DFT results

Formula & Symmetry & System & Method & Remark & Result & expt. \\
\hline
lanthanum niobate (LaNbO4) & Cmmm & - & DFT (PBE) & doubtful: it includes the strain energy of another functional's geometry & ΔE_f -2.83 eV/atom & - \\
InTe & P63/mmc & -3.6% biaxial strain in the (0001) plane, other dimensions held & PBEsol+D3(BJ) & - & elastic strain energy 23.36 meV/atom; mean biaxial stress (tension positive) -3.403 GPa & - \\
AlSc2N3 & P-3m1 & - & DFT (PBE) & - & effective mass of electrons 0.31 m_0 & - \\
L10 PtPd & - & (001) in-plane biaxial strain of -1.5%, no out-of-plane cell relaxation & vdW-DF-C09 & without LO-TO splitting & highest-frequency Γ mode without LO–TO splitting 237 cm-1 & - \\
BiSb5Te6 & P3m1 & +0.5% [11-20] uniaxial strain & PBE+D3(BJ) & - & calculated band gap E_g 0.00 eV & - \\
InAl2AsBi2 & Cm & - & PET-OMAD-S (machine-learned potential) & - & mean atomic volume 30.3 A^3/atom & - \\
manganese(II) sulfide (MnS) & P63/mmc & at 6 GPa & DFT (PBE) & - & mean atomic volume 14.1 A^3/atom & MnS (F-43m) at ambient pressure: volume 21.95 Å³/atom (diffraction) \\
BaSrTiNbO6 & F-43m & constrained to the BaSrHfNbO6 lattice & DFT (PBEsol) & - & electronic density of states near the Fermi level (within about 0.2 eV) 0.223 states/eV per atom & - \\
InGaAl2O6 & R3 & - & DFT (PBE) & - & mean atomic volume 10.1 A^3/atom & - \\
WO3 & P4/nmm & - & rev-vdW-DF2 & - & calculated E_g (direct) 0.513 eV & WO3 (P21/c): smallest direct gap 3.5 eV (direct optical gap, photoelectrochemical) \\
WV2ReS8 & P-6m2 & +3% shear strain between [1-100] and [0001] & PBE+D3(BJ) & - & magnetic moment per atom 0.11 Bohr magnetons per atom & - \\
BaCaV2O6 & Cmcm & - & DFT (r2SCAN) & - & maximum atom-resolved spin moment 0.910 μ_B & - \\
rhombohedral aluminium carbide & - & -1.6% (0001) biaxial strain & HSE06@PBE & - & calculated band gap E_g 2.24 eV & unstrained Al4C3 (R-3m): band gap 3.0 eV (approximate value) \\
GeSc4Te7 & P-3m1 & - & rev-vdW-DF2 & - & mean atomic volume 29.2 A^3/atom & - \\
W3NbS4Se4 & P3m1 & - & DFT (r2SCAN) & doubtful & electronic density of states near the Fermi level (within about 0.4 eV) 0.202 states/eV per atom & - \\
Ag3Sn4 & Amm2 & constrained to the Ag3In4 lattice & DFT (r2SCAN) & - & electronic density of states near the Fermi level (within about 0.2 eV) 0.408 states/eV per atom & - \\